DFT (PBEsol) run on YScGaN3 (P3m1, no. 156) finished: bulk modulus B = 195 GPa
WC+SOC run on L12 AgPt3 finished: electronic density of states near the Fermi level (within about 0.4 eV) = 0.912 states/eV per atom
DFT (PBEsol) run on HfAlB4 (Pmmm, no. 47) finished: v_L (polycrystal) = 7.566 km s⁻¹, aggregate shear-wave velocity V_S = 4.448 km s⁻¹, elastic Debye temperature θ_D = 703.0 K
DFT (PBEsol) run on ZrTe (P-6m2) finished: average volume per atom = 23.3 A^3/atom [expt.: volume = 23.68 Å³/atom (diffraction)]